- BaSr3O3 (Imm2), -0.5% biaxial strain in the (001) plane: HSE06 volume 27.6 Å³/atom
- zirconium gallium silicide Zr₄GaSi (No. 97): PBEsol volume 19.3 Å³/atom
- barium aluminum oxide Ba₂Al₂O₅ (No. 123), at 10 gigapascals: rigid-ion Morse (force field) volume 12.5 Å³/atom
- Bi2Te3 (R-3m), at 2 GPa: r2SCAN volume 32.3 Å³/atom; vs experimental value: Bi2Te3 (R-3m) at ambient pressure: volume 33.95 Å³/atom (diffraction)
- TaCo2In (P4/mmm): r2SCAN (remark: doubtful) volume 14.8 Å³/atom
- Ru₆Al₄SiGe (No. 12), -0.5% uniaxial strain parallel to [100]: r2SCAN volume 13.1 Å³/atom
- ZrRu8 (I4/mmm): r2SCAN volume 14.5 Å³/atom
- titanium vanadium platinum nitride Ti₂VPtN (No. 123): r2SCAN volume 13.1 Å³/atom
- Co-Rh-Ni compound Co₂Rh₄Ni₅ (No. 2): MACE-MPA-0 (machine-learned potential) volume 12.4 Å³/atom
- CaPtS3 (P63/mmc): PBEsol volume 21.2 Å³/atom
- In-Co-Ni compound In₂CoNi₉ (No. 123): MACE-MPA-0 (machine-learned potential) volume 12.3 Å³/atom
- 1T-HfTe2 (P-3m1), -1.2% biaxial strain in the (0001) plane: r²SCAN+D3(BJ) volume 30.1 Å³/atom
- Pb5Bi2O2 (P4/mmm): r2SCAN volume 27.2 Å³/atom
- MoSe2 (P21/m), -1.2% biaxial strain in the (001) plane: r²SCAN+D3(BJ) volume 21.0 Å³/atom
- Al-Cu-Co compound Al₃Cu₂Co₂ (No. 12): PBEsol volume 12.2 Å³/atom
- B2 ZnY (No. 221): PBEsol volume 21.8 Å³/atom; vs experimental value: volume 22.90 Å³/atom (diffraction)
- Fe-Co-Pt-Ni compound Fe₄Co₂PtNi₃ (No. 38), at 3 gigapascals: r2SCAN volume 11.5 Å³/atom
- Ag7Pb3 (C2/m), at 2.5 GPa: SevenNet-l3i5 (machine-learned potential) volume 20.8 Å³/atom
- Rh-Ni compound Rh₂Ni (No. 12): PBEsol volume 12.6 Å³/atom
- C₅H₈F₄N₂O (No. 15), at 0.5 gigapascals: PET-OMat-S+D3(BJ) (machine-learned potential) volume 8.8 Å³/atom; vs experimental value: C5H8F4N2O (C2/c) at ambient pressure: volume 9.04 Å³/atom (93 K, diffraction)
- Zr2SiGeO8 (Pmma): HSE06 volume 10.6 Å³/atom
- Ca₂RuAsO₆ (No. 12): r2SCAN volume 11.0 Å³/atom
- tin yttrium sulfide SnY₄S₇ (No. 164): r²SCAN+rVV10 volume 25.2 Å³/atom
- C₂₃H₂₅NO₄ (No. 2): r²SCAN+D3(BJ) (remark: doubtful: the cell isn't fully relaxed) volume 9.2 Å³/atom; vs experimental value: volume 9.66 Å³/atom (173 K, diffraction)